We ran HSE06@PBE on HfSi2N4 [Pm] and found that its computed band gap is 3.7 eV.
When Au2 Ge1 La2 Sn1 [No. 156] is calculated with WC (remark: doubtful), the density of states within about 0.2 eV of the Fermi level is 0.161 states/eV per atom.
When Cu3 Mg2 Zn1 [No. 166] is calculated with MACE-MPA-0 (machine-learned potential) (remark: without LO-TO splitting), the highest zone-center phonon is 279 cm⁻¹.
We ran DFT-PBEsol on TiVO4 [I41md] (+2.25% biaxial strain in the (001) plane) and found that its strain normal to the (001) plane is -1.567 %.
We ran DFT (r2SCAN) on C2 Hf1 Si1 [No. 156] and found that its electron effective mass is 0.35 electron masses.
When PdTe2 (palladium ditelluride) [No. 205] is calculated with PW91, the volume is 25 Å³ per atom. In the lab, PdTe2 (P-3m1) shows a volume of 23.90 Å³/atom (113 K, diffraction).
We ran PBE+D3(BJ) on SbBiSeTe2 [R3m] and found that its volume is 31 Å³ per atom.
When Au2 Hf1 [No. 139] (pressure: 4 GPa) is calculated with DFT-PBEsol, the density of states within about 0.2 eV of the Fermi level is 0.463 states/eV per atom and the mean Fermi velocity is 3.066 10⁵ m/s.
When TaVN2 [P-6] (at 1.5 GPa) is calculated with DFT-PBE, the computed band gap is 0.0 eV.
When Cs2 Li2 O4 Si1 [No. 2] (-1.2% (100) biaxial strain) is calculated with DFT-PBE, the hole mass (harmonic mean over directions) is 4.118 m_e, the energy relative to the unstrained cell is 1.335 meV/atom and the mean in-plane stress, positive in tension is -0.895 GPa.
We ran PET-OMAD-S+D3(BJ) (machine-learned potential) on Mo4 S3 Te5 [No. 6] and found that its shear modulus (Hill average) is 42.44 GPa, its Young's modulus (Hill average) is 105.2 GPa and its Poisson's ratio (Hill average) is 0.239.
We ran GFN1-xTB (tight binding) on Ti3CN2 [P-3m1] (+0.8% biaxial strain in the (0001) plane) and found that its energy relative to the unstrained cell is 1.946 meV/atom and its mean in-plane stress, positive in tension is 3.357 GPa.
When Al1 Ga5 N6 [No. 146] (+1.6% [0001] uniaxial strain) is calculated with MACE-MPA-0 (machine-learned potential), the volume is 12 Å³ per atom.
We ran DFT (r2SCAN) on Sn4SSeTe2 [Pm] (+1.6% biaxial strain in the (001) plane) and found that its volume is 31 Å³ per atom.
We ran DFT-PBE on Nb1 Ta1 [No. 129] (-2% (001) biaxial strain) and found that its density of states within about 0.2 eV of the Fermi level is 1.435 states/eV per atom, its energy relative to the unstrained cell is 10.28 meV/atom and its mean in-plane stress, positive in tension is -4.846 GPa.
We ran PBE+D3(BJ) on hexagonal gallium(II) telluride and found that its density is 5.476 g/cm³, its mean distance to the nearest neighbour is 2.563 Å, its lattice constant a is 4.073 Å, its lattice constant c is 16.66 Å and its shortest distance from Ga to another atom is 2.447 Å. In experiments on GaTe (P63/mmc), a = 4.06, c = 16.96 Å (GaS type). In experiments on GaTe (monoclinic, C2/m), the density is 5.44 g/cm³.